DFT (r2SCAN) run on TaCo2IrH (P4/mmm) finished: net magnetic moment μ = 0.19 Bohr magnetons per atom
r2SCAN+U run on Ac2MgFeO6 (C2/m) finished: net magnetic moment μ = 0.40 Bohr magnetons per atom
r2SCAN+rVV10 run on rhombohedral chromium(III) chloride finished: E_form = -1.59 eV atom⁻¹ [experiment: CrCl3 (phase not stated): formation enthalpy = -563.54 kJ/mol (298 K)]
DFT (r2SCAN) run on rubidium palladium platinum fluoride (Rb₃Pd₂PtF₉) (P3̄m1) finished: net magnetic moment μ = 0.00 Bohr magnetons per atom
r2SCAN+U run on lithium lanthanum cobalt oxide (LiLa₄CoO₈) (Cmmm) finished: mean atomic volume = 13.0 A^3/atom
r2SCAN+rVV10 run on GeSeS (Pmm2) finished: ρ = 4.19 g/cm³, decomposition energy ΔEd (compound minus competing phases) = 51 meV/atom, atomisation energy per atom = 3.58 eV atom⁻¹ [experiment: GeSeS (α): density = 4 g/cm³]
DFT (r2SCAN) run on ScSbTe (P4/nmm) finished: E_form = -0.97 eV atom⁻¹
DFT (r2SCAN) run on cristobalite-like boron phosphate finished: high-frequency dielectric constant ε∞ (r2SCAN) = 2.49 [experiment: electronic permittivity = 2.7 (tetragonal I-4, single crystal, in the basal plane, 300 K, FTIR reflectivity)]